Simulation summary

Task: estimate the the learned potential PET-MAD, at its own relaxed structure and not DFT's result for tetragonal La2Ge in I4/mmm, #139.
Answer: MLIP-relaxed volume 29.72 Å3/atom, E_f (MLIP energies, MLIP-relaxed geometries) -0.724 eV atom⁻¹ and ML-potential decomposition energy (negative if stable, all structures relaxed with the same potential) 29 meV per atom

Q: What does the learned potential PET-MAD, at its own relaxed structure and not DFT's give for TiTaO3 in P21/m?
A: The MLIP-relaxed volume is 11.37 Å3/atom, the E_f (MLIP energies, MLIP-relaxed geometries) is -2.860 eV atom⁻¹ and the ML-potential decomposition energy (negative if stable, all structures relaxed with the same potential) is 59 meV per atom.

Q: What does the learned potential PET-OMATPES, at its own relaxed structure and not DFT's give for monoclinic GdO in P2_1/m, #11?
A: The MLIP-relaxed volume is 22.02 Å3/atom, the E_f (MLIP energies, MLIP-relaxed geometries) is -3.004 eV atom⁻¹ and the ML-potential decomposition energy (negative if stable, all structures relaxed with the same potential) is 109 meV per atom.

Task: estimate the the learned potential PET-MAD, at its own relaxed structure and not DFT's result for orthorhombic Sc2SrO4 in Amm2, #38.
Answer: MLIP-relaxed volume 13.91 Å3/atom, E_f (MLIP energies, MLIP-relaxed geometries) -3.552 eV atom⁻¹ and ML-potential decomposition energy (negative if stable, all structures relaxed with the same potential) 115 meV per atom

Q: What does the learned potential PET-MAD, at its own relaxed structure and not DFT's give for monoclinic MgYLaO4 in C2/m, #12?
A: The MLIP-relaxed volume is 14.82 Å3/atom, the E_f (MLIP energies, MLIP-relaxed geometries) is -3.397 eV atom⁻¹ and the ML-potential decomposition energy (negative if stable, all structures relaxed with the same potential) is 164 meV per atom.

Task: estimate the the learned potential PET-MAD, at its own relaxed structure and not DFT's result for monoclinic PtGe2As4 in P2/m, #10.
Answer: MLIP-relaxed volume 22.19 Å3/atom, E_f (MLIP energies, MLIP-relaxed geometries) -0.243 eV atom⁻¹ and ML-potential decomposition energy (negative if stable, all structures relaxed with the same potential) 37 meV per atom

Task: estimate the the learned potential PET-MAD, at its own relaxed structure and not DFT's result for orthorhombic ZnBaSb2O5 in Pna2_1, #33.
Answer: MLIP-relaxed volume 18.07 Å3/atom, E_f (MLIP energies, MLIP-relaxed geometries) -1.764 eV atom⁻¹ and ML-potential decomposition energy (negative if stable, all structures relaxed with the same potential) 142 meV per atom

Q: What does the learned potential PET-MAD, at its own relaxed structure and not DFT's give for monoclinic ZrGaBiO5 in P2_1/c, #14?
A: The MLIP-relaxed volume is 14.00 Å3/atom, the E_f (MLIP energies, MLIP-relaxed geometries) is -2.357 eV atom⁻¹ and the ML-potential decomposition energy (negative if stable, all structures relaxed with the same potential) is 115 meV per atom.

Q: What does the learned potential PET-OMATPES, at its own relaxed structure and not DFT's give for Ba2NiGe2P5 in C2/m?
A: The MLIP-relaxed volume is 23.64 Å3/atom, the E_f (MLIP energies, MLIP-relaxed geometries) is -0.605 eV atom⁻¹ and the ML-potential decomposition energy (negative if stable, all structures relaxed with the same potential) is 140 meV per atom.

Q: What does the learned potential PET-OMATPES, at its own relaxed structure and not DFT's give for monoclinic NiB4 in C2/m, #12?
A: The MLIP-relaxed volume is 7.99 Å3/atom, the E_f (MLIP energies, MLIP-relaxed geometries) is 0.074 eV atom⁻¹ and the ML-potential decomposition energy (negative if stable, all structures relaxed with the same potential) is 173 meV per atom.

Task: estimate the the learned potential PET-MAD, at its own relaxed structure and not DFT's result for tetragonal Ta2CuO6 in I4_1/amd, #141.
Answer: MLIP-relaxed volume 12.23 Å3/atom, E_f (MLIP energies, MLIP-relaxed geometries) -2.429 eV atom⁻¹ and ML-potential decomposition energy (negative if stable, all structures relaxed with the same potential) 135 meV per atom

Task: estimate the the learned potential PET-MAD, at its own relaxed structure and not DFT's result for tetragonal Ti2SrH6 in P4/mmm, #123.
Answer: MLIP-relaxed volume 11.02 Å3/atom, E_f (MLIP energies, MLIP-relaxed geometries) -0.187 eV atom⁻¹ and ML-potential decomposition energy (negative if stable, all structures relaxed with the same potential) 407 meV per atom

Task: estimate the the learned potential PET-MAD, at its own relaxed structure and not DFT's result for rhombohedral Mo5Ti2 in R-3m, #166.
Answer: MLIP-relaxed volume 15.88 Å3/atom, E_f (MLIP energies, MLIP-relaxed geometries) -0.156 eV atom⁻¹ and ML-potential decomposition energy (negative if stable, all structures relaxed with the same potential) 15 meV per atom

Task: estimate the the learned potential PET-MAD, at its own relaxed structure and not DFT's result for hexagonal Sc2Si3 in P6/mmm, #191.
Answer: MLIP-relaxed volume 17.92 Å3/atom, E_f (MLIP energies, MLIP-relaxed geometries) -0.606 eV atom⁻¹ and ML-potential decomposition energy (negative if stable, all structures relaxed with the same potential) 93 meV per atom

Q: What does the learned potential PET-MAD, at its own relaxed structure and not DFT's give for orthorhombic Y2Ge3N4 in Cmc2_1, #36?
A: The MLIP-relaxed volume is 15.27 Å3/atom, the E_f (MLIP energies, MLIP-relaxed geometries) is -0.718 eV atom⁻¹ and the ML-potential decomposition energy (negative if stable, all structures relaxed with the same potential) is 222 meV per atom.

Q: What does the learned potential PET-OMATPES, at its own relaxed structure and not DFT's give for Co2Si3 in P-3m1?
A: The MLIP-relaxed volume is 11.66 Å3/atom, the E_f (MLIP energies, MLIP-relaxed geometries) is -0.380 eV atom⁻¹ and the ML-potential decomposition energy (negative if stable, all structures relaxed with the same potential) is 62 meV per atom.

Task: estimate the the learned potential PET-MAD, at its own relaxed structure and not DFT's result for monoclinic HfGeAs2 in P2_1/m, #11.
Answer: MLIP-relaxed volume 19.85 Å3/atom, E_f (MLIP energies, MLIP-relaxed geometries) -0.515 eV atom⁻¹ and ML-potential decomposition energy (negative if stable, all structures relaxed with the same potential) 97 meV per atom

Task: estimate the the learned potential PET-MAD, at its own relaxed structure and not DFT's result for Sb2Te3 in P21/m.
Answer: MLIP-relaxed volume 35.27 Å3/atom, E_f (MLIP energies, MLIP-relaxed geometries) -0.102 eV atom⁻¹ and ML-potential decomposition energy (negative if stable, all structures relaxed with the same potential) 54 meV per atom
Measurements on Sb2Te3 (R-3m) find a volume of 31.97 Å³/atom (302 K, diffraction). Measurements on Sb2Te3 (rhombohedral, R-3m) find a formation enthalpy of -56.5 kJ/mol (298 K).

Q: What does the learned potential PET-MAD, at its own relaxed structure and not DFT's give for hexagonal Mo2N in P6_3/mmc, #194?
A: The MLIP-relaxed volume is 11.87 Å3/atom, the E_f (MLIP energies, MLIP-relaxed geometries) is -0.398 eV atom⁻¹ and the ML-potential decomposition energy (negative if stable, all structures relaxed with the same potential) is -48 meV per atom.
Experiment gives Mo2N (I41/amd) a volume of 11.76 Å³/atom (diffraction). Experiment gives Mo2N (phase not stated) a formation enthalpy of -19.5 kcal/mol (298 K).

Q: What does the learned potential PET-MAD, at its own relaxed structure and not DFT's give for triclinic NbGe in P1, #1?
A: The MLIP-relaxed volume is 17.20 Å3/atom, the E_f (MLIP energies, MLIP-relaxed geometries) is -0.168 eV atom⁻¹ and the ML-potential decomposition energy (negative if stable, all structures relaxed with the same potential) is 288 meV per atom.

Q: What does the learned potential PET-MAD, at its own relaxed structure and not DFT's give for SrSc2SiO6 in P21?
A: The MLIP-relaxed volume is 12.40 Å3/atom, the E_f (MLIP energies, MLIP-relaxed geometries) is -3.495 eV atom⁻¹ and the ML-potential decomposition energy (negative if stable, all structures relaxed with the same potential) is 85 meV per atom.

Task: estimate the the learned potential PET-OMATPES, at its own relaxed structure and not DFT's result for trigonal BiNi2 in P-3, #147.
Answer: MLIP-relaxed volume 18.34 Å3/atom, E_f (MLIP energies, MLIP-relaxed geometries) 0.050 eV atom⁻¹ and ML-potential decomposition energy (negative if stable, all structures relaxed with the same potential) 50 meV per atom

Task: estimate the the learned potential PET-MAD, at its own relaxed structure and not DFT's result for trigonal Pd2Lu in P3_112, #151.
Answer: MLIP-relaxed volume 17.93 Å3/atom, E_f (MLIP energies, MLIP-relaxed geometries) -0.883 eV atom⁻¹ and ML-potential decomposition energy (negative if stable, all structures relaxed with the same potential) 90 meV per atom

Q: What does the learned potential PET-MAD, at its own relaxed structure and not DFT's give for tetragonal HfLaSbO5 in I-4m2, #119?
A: The MLIP-relaxed volume is 15.16 Å3/atom, the E_f (MLIP energies, MLIP-relaxed geometries) is -2.988 eV atom⁻¹ and the ML-potential decomposition energy (negative if stable, all structures relaxed with the same potential) is 108 meV per atom.